DFT results

crystal & space group & case & theory & result & experiment \\
\hline
MgS & P63mc & (10-10) slab, 3.5 Å thick film & PBEsol & mean distance to the closest neighbouring atom 2.350 Å; distance between the top and bottom atomic planes of the slab 3.081 Å; shortest interatomic distance d_min 2.345 Å & - \\
thortveitite (Sc2Si2O7) & - & - & LDA & calculated E_g 4.15 eV & - \\
BAs & P63/mmc & - & r²SCAN+rVV10 & cell volume per atom 18.4 Å3/atom & BAs (F-43m): volume = 13.63 Å³/atom (diffraction) \\
ordered PtGe0.5Si0.5 & Pmc21 & (010) slab, 18.3 Å thick film & PBE & electronic DOS in a window of about ±0.2 eV centered on the Fermi energy 0.384 states/eV per atom & - \\
Ge & P43212 & (001) surface, 7.1 Å film, hydrogen-capped & PBE & ionization energy 5.19 eV & - \\
SnPbSeTe & R3m & (11-20) slab, 8.9 Å thick film & PBEsol & ionization energy 4.71 eV & - \\
W2NbTaO8 & Cmm2 & (010) slab, 3.5 Å thick film & PBEsol & WF 5.17 eV & - \\
β-Si3N4 & - & (0001) slab, 7.3 Å thick film & PBE+D3(BJ) & CBM depth below vacuum 3.80 eV & Si3N4 (amorphous): electron affinity = 2.1 eV \\